How well do first-principles methods describe rock-salt LaTe?

Debye temperature. Calculations give 179.6 K with rev-vdW-DF2, 195.4 K with r2SCAN meta-GGA, 198 K with r2SCAN+rVV10, 194.1 K with DFT (PBEsol), 186.6 K with HSE06 hybrid DFT and 197.7 K with DFT-LDA. Measurements give 175 K (calorimetric, low-temperature specific heat).

Formation energy. Calculations give -1.42 eV/atom with PET-OMAD-S (machine-learned potential), -1.811 eV/atom with HSE06 hybrid DFT, -1.602 eV/atom with DFT (PBEsol), -1.836 eV/atom with r2SCAN meta-GGA, -1.804 eV/atom with HSE06, corrected for spin-orbit coupling, -1.598 eV/atom with BLYP, -1.601 eV/atom with WC, -1.596 eV/atom with SevenNet-l3i5 (machine-learned potential), -1.821 eV/atom with PBE0, -1.604 eV/atom with SevenNet-0 (machine-learned potential), -1.561 eV/atom with vdW-DF2, -1.617 eV/atom with DFT-LDA, -1.607 eV/atom with vdW-DF-cx and -1.59 eV/atom with DFT (PBE). Measurements give -279.2 kJ/mol, or -1.447 eV/atom (formation enthalpy, 298 K, Knudsen effusion mass spectrometry).

Volume. Calculations give 34.01 Å³/atom with PW91, 34.16 Å³/atom with SevenNet-0 (machine-learned potential), 33.62 Å³/atom with PBE0, 32.61 Å³/atom with DFT (PBEsol), 34.02 Å³/atom with SCAN, 33.19 Å³/atom with MS2, 31.91 Å³/atom with DFT-LDA, 33.55 Å³/atom with PET-MAD-S 1.6 (machine-learned potential), 34.23 Å³/atom with r2SCAN meta-GGA, 35.44 Å³/atom with B3LYP, 33.63 Å³/atom with HSE06 hybrid DFT, 35.07 Å³/atom with RPBE, 32.86 Å³/atom with vdW-DF-cx and 34.06 Å³/atom with PET-OMat-S (machine-learned potential). Measurements give 33.32 Å³/atom (diffraction) and 32.91 Å³/atom (diffraction).

Band gap. Calculations give 0.00 eV with LDA (VWN), 0.00 eV with HSE06 hybrid DFT, 0.00 eV with r2SCAN+SOC, 0.00 eV with DFT (PBE), 0.00 eV with vdW-DF3-opt2, 0.00 eV with RPBE, 0.00 eV with TM, 0.00 eV with PBE+D3, 0.00 eV with rVV10, 0.00 eV with r2SCAN meta-GGA, 0.00 eV with AM05, 0.00 eV with optB88-vdW, 0.00 eV with DFT-LDA and 0.00 eV with DFT (PBEsol). In the lab it is 0 eV (NaCl type, a metal, no gap).

Density. Calculations give 6.784 g/cm³ with DFT (PBEsol), 6.56 g/cm³ with r2SCAN+rVV10, 6.93 g/cm³ with DFT-LDA, 6.46 g/cm³ with r2SCAN meta-GGA, 6.49 g/cm³ with DFT (PBE), 6.64 g/cm³ with vdW-DF3-opt2 and 6.5 g/cm³ with SCAN. In the lab it is 6.68 g/cm³ (cubic, theoretical density).

Resistivity at 300 K. Calculations give 30.28 μΩ cm with r2SCAN meta-GGA, 29.73 μΩ cm with the Boltzmann equation for a metal (on r2SCAN's electron-phonon coupling, with PBEsol's spin-orbit correction), 24 μΩ cm with PBEsol+SOC and 23.48 μΩ cm with DFT (PBEsol). Measurements give 50 μΩ cm (NaCl type).

Superconducting temperature. Calculations give 0.52 K with r2SCAN meta-GGA, 0.19 K with PBEsol+SOC, by Allen and Dynes formula, 0.2 K with isotropic Eliashberg theory in PBEsol, 0.16 K with PBEsol+SOC, 0.62 K with r2SCAN, by Allen and Dynes formula, 0.19 K with PBEsol+SOC, by McMillan's formula, 0.2 K with anisotropic Eliashberg theory in PBEsol and 0.6 K with r2SCAN, by McMillan's formula. In the lab it is 1.48 K (NaCl type).

Lattice constant a. Calculations give 6.397 Å with AM05, 6.484 Å with DFT (PBE), 6.462 Å with r2SCAN+rVV10, 6.403 Å with PBE+D3, 6.455 Å with PBE0, 6.491 Å with r2SCAN meta-GGA, 6.543 Å with rVV10, 6.344 Å with DFT-LDA, 6.57 Å with B3LYP, 6.522 Å with BEEF-vdW, 6.425 Å with MS2, 6.39 Å with DFT (PBEsol), 6.434 Å with vdW-DF3-opt2 and 6.456 Å with HSE06 hybrid DFT. Measurements give 6.429 Å (NaCl type), 6.422 Å (diffraction), 6.41 Å (rock-salt) and 6.445 Å (X-ray diffraction).

Bulk modulus. Calculations give 59.6 GPa with MS2, 65.3 GPa with HSEsol, 57.9 GPa with r2SCAN+rVV10, Reuss's bound at 300 K, 62.3 GPa with DFT (PBEsol), 58 GPa with r2SCAN meta-GGA, 61.1 GPa with PBE0, 69 GPa with HSE06+D3, 60.2 GPa with AM05, 67.2 GPa with DFT-LDA, 61.9 GPa with vdW-DF-cx, 55.12 GPa with MACE-MPA-0 (machine-learned potential), 58.7 GPa with revTPSS, 59 GPa with PBEsol, Reuss's bound at 300 K, on the crystal relaxed again in that and 46.2 GPa with vdW-DF2. Experiment gives 60.6 GPa.

Thermal expansion at 300 K. Calculations give 11.3 10⁻⁶/K with DFT (PBEsol), 10.7 10⁻⁶/K with PBEsol, quasi-harmonic to first order and 5.442 10⁻⁶/K with PET-OMAD-S (machine-learned potential). Measurements give 18 10⁻⁶/K (293 to 573 K, X-ray).